DFT results

Crystal  Symmetry  Functional  Result  experimental value
Pa₂Ga  I4/mcm  GGA-PBE  formation energy per atom -0.17 eV per atom  -
Cs₂S₂ (dicesium disulfide)  Immm  r2SCAN+rVV10  volume 41.5 Å3/atom  volume 43.97 Å³/atom (diffraction)